Simulation summary

crystal  space group  system  functional  remark  result  measured
TaSn2PtS8  P2/m  +0.5% biaxial strain in the (001) plane  SCAN+rVV10  doubtful: the average over energy may be far from the value at the Fermi level itself, and can even change the other way  density of states within about 0.4 eV of the Fermi level 0.233 states/eV per atom  -
Cs2N3I  P4/mbm  -  rSCAN  doubtful  mean electron mass 0.67 m_e  -
Ti3C2N  Immm  at 3 GPa  GFN1-xTB (tight binding)  -  volume 9.5 Å³/atom  -
Pd-Cu compound Pd5Cu  Cmmm  -  MEAM (force field)  -  volume 14.1 Å³/atom  -
U2Co3Si (uranium cobalt silicide)  P6_3/mmc  -  DFT-LDA  -  net moment 0.00 μB/atom  -
Te2PtS6  C2/m  -0.75% uniaxial strain along [010]  HSE06+D3  -  lattice constant a 11.97 Å; lattice constant b 3.555 Å; lattice constant c 11.22 Å; density 4.871 g/cm³; mean distance to the nearest neighbour 2.426 Å; shortest distance from Pt to its first shell of neighbours 2.350 Å  -
Ag2CdSnSe2Te2  Ama2  -  GGA-PBEsol  -  energy of formation -0.15 eV/atom  -
BaLa2O4 (barium lanthanum oxide)  Cmcm  +1.5% uniaxial strain along [100]  GGA-PBEsol  -  energy relative to the unstrained cell 1.842 meV/atom; uniaxial stress, positive in tension 2.341 GPa  -
Au3AgIn3Sb2  I-4m2  -3% biaxial strain in the (110) plane  HSE  -  volume 23.7 Å³/atom  -
Ba2AuN (barium gold nitride)  R3m  -  GGA-PBEsol  doubtful  static permittivity 27.0  -
moly disulfide  P-6m2  +3% biaxial strain in the (0001) plane  r²SCAN  -  computed band gap 0.64 eV  -
C7H5NO5  P-1  -  PET-OMat-S+D3(BJ) (machine-learned potential)  -  volume 9.8 Å³/atom  volume = 9.91 Å³/atom (120 K, diffraction)
Cr-Pd-Zn compound CrPd6Zn  P4/mmm  spins parallel  AM05  -  net moment 0.24 μB/atom  -
CsK2TlCl4 (cesium potassium thallium chloride)  P2/m  +0.5% biaxial strain in the (010) plane  WC  -  computed smallest direct gap 4.114 eV  -
Cr4NiGaC2  P-6m2  -  r²SCAN  -  reflectance at 589 nm 59.16 %; refractive index at 589 nm 3.338; extinction coefficient at 589 nm 3.725; refractive index at 193 nm 1.868; extinction coefficient at 193 nm 2.930  -
MgMnRh2  R-3m  -  PET-OMat-S (machine-learned potential)  -  volume 14.2 Å³/atom  -
monoclinic copper germanium sulphide  -  +1.12% shear strain between [001] and [010]  SevenNet-0 (machine-learned potential)  -  energy relative to the unstrained cell 0.164 meV/atom; shear stress 0.250 GPa  -
As2S2Se  R-3m  -0.75% biaxial strain in the (0001) plane  SOGGA  -  mean electron mass 0.17 m_e  -
φ-AgIn2  -  -  SCAN+rVV10  -  density of states within about 0.2 eV of the Fermi level 0.382 states/eV per atom  -
Au2SnSb (gold tin antimonide)  Imma  -  r²SCAN  doubtful: the k-mesh, or the interpolation on it, may be too coarse  density of states within about 0.4 eV of the Fermi level 0.414 states/eV per atom; energy relative to the R-3m order 1.799 meV/atom  -
CsRbH2Cl4  I422  at 1 GPa  GGA-PBEsol  -  volume 25.6 Å³/atom  -
Co2AgS4 (cobalt silver sulfide)  Fd-3m  at 7.5 GPa  vdW-DF-C09  -  density of states within about 0.4 eV of the Fermi level 0.508 states/eV per atom  -
Mn2Pd4SiGe  Amm2  spins alternating (110) planes  r²SCAN  -  net moment 0.00 μB/atom  -
GeSc2S2Te2  Imm2  -  PET-OMAD-S (machine-learned potential)  without LO-TO splitting  top optical phonon 288 cm-1  -